DFT results

formula; space group; case; experiment; functional; remark; result
hexagonal Ti3Ag; P6_3/mmc; -; Ti3Ag (P4/mmm): volume 17.31 Å³/atom (diffraction); r2SCAN meta-GGA; -; mean atomic volume 17.0 Å3/atom
NaCl-type InTe; -; -2.4% biaxial strain parallel to (111); unstrained InTe (Fm-3m): volume 29.22 Å³/atom (diffraction); TM; -; mean atomic volume 28.5 Å3/atom
cubic FrPbF3; Pm-3m; -; -; r2SCAN+rVV10; -; mean atomic volume 22.4 Å3/atom
half-Heusler ScAuSn; -; -; -; HSEsol; -; computed band gap 0.30 eV
cubic ScAgZnAl; F-43m; -; -; DFT-LDA; -; mean atomic volume 16.0 Å3/atom
monoclinic Fe2Sb2O7; C2/m; -; -; PET-OMat-S (machine-learned potential); "not the ground state; doubtful: it relaxed to a cell whose proportions differ from the given one's by over 8%"; "polycrystalline shear modulus in the Voigt-Reuss-Hill approximation 19.32 GPa; Hill-averaged Young's modulus 53.07 GPa; VRH Poisson's ratio 0.373; isotropic aggregate VP 4.473 km s⁻¹; speed of sound (shear waves, polycrystal) 2.013 km s⁻¹; θD from elastic constants 275.4 K"
tetragonal TaPd2Zn; P4/mmm; -; -; DFT (PBEsol); without LO-TO splitting; ω_max(Γ) 211 cm^-1
monoclinic CsKAg2ZrS4; P2; -; -; DFT (PBEsol); -; "mean electronic dielectric constant ε∞ 4.923; long-wavelength index of refraction (isotropic average) 2.219"
orthorhombic HfTi2Re; Immm; -; -; HSE06 hybrid DFT; -; "electronic density of states near the Fermi level (within about 0.2 eV) 0.483 states/eV per atom; mean Fermi speed 3.764 10⁵ m/s"
Mo2CoP; Amm2; on the lattice of Ta2CoP; -; SCAN+rVV10; -; "electronic density of states near the Fermi level (within about 0.2 eV) 0.333 states/eV per atom; mean Fermi speed 2.473 10⁵ m/s"
orthorhombic LaPd4Au; Cmmm; -; -; optB88-vdW; doubtful: it includes the strain energy of another functional's geometry; formation energy from the elements -0.62 eV/atom
ScTeBr; C2/m; -; -; MACE-MPA-0+D3(BJ) (machine-learned potential); -; formation energy from the elements -1.44 eV/atom
triclinic GaAlTeSSe; P1; -; -; MACE-MPA-0 (machine-learned potential); -; compression modulus 32 GPa
trigonal RbKCu2Se2; P-3m1; -; -; DFT-LDA; -; mean atomic volume 23.5 Å3/atom
NiPtAl2; P4/mmm; +1.6% uniaxial strain along [001]; -; HSE06 hybrid DFT; -; lowest optical phonon frequency at Γ (imaginary shown as negative) 86.38 cm^-1
33R-SiC; R3m; +3% biaxial strain parallel to (0001); unstrained SiC (phase not stated): static permittivity 10 (at high frequency); DFT (PBEsol); -; static dielectric constant κ 10.9
tetragonal FeCo4Ge3; P4/mmm; -; -; rev-vdW-DF2; -; computed band gap 0.00 eV
Mg5Cd3C4; P-43m; -; -; r2SCAN meta-GGA; -; "crystal density 4.893 g/cm³; nearest-neighbor distance averaged over all atoms 2.374 Å; lattice constant a 5.561 Å; mean interatomic distance between magnesium and its 4 nearest neighbouring atoms 2.388 Å; mean interatomic distance between cadmium and its 4 nearest neighbouring atoms 2.445 Å"
orthorhombic RbAu2PS4; I222; in the unit cell of RbAu2PSe4; -; HSE06 hybrid DFT; without LO-TO splitting; ω_max(Γ) 518 cm^-1
trigonal HgZn5Se2Te4; P3m1; -; -; DFT (PBEsol); -; formation energy from the elements -0.40 eV/atom
TaZr2; Cmmm; -; -; v2-sregTM; -; electronic density of states near the Fermi level (within about 0.2 eV) 1.798 states/eV per atom
beta-GaS; -; shear strain of +3.38% between the [1-100] and [11-20] directions; unstrained GaS (β, P63/mmc): highest zone-centre phonon 360.6 cm⁻¹ (single crystal, 298 K, A1g, highest Raman-active mode, Raman scattering); r2SCAN+D3(BJ); without LO-TO splitting; ω_max(Γ) 367 cm^-1
cubic Mn2FeSn; F-43m; -; -; r2SCAN meta-GGA; "doubtful: the result may have an error that comes from the set-up or the analysis; without LO-TO splitting"; ω_max(Γ) 171 cm^-1
hexagonal Zr4C2SbS; P-6m2; -; -; HSE06 hybrid DFT; -; mean atomic volume 16.5 Å3/atom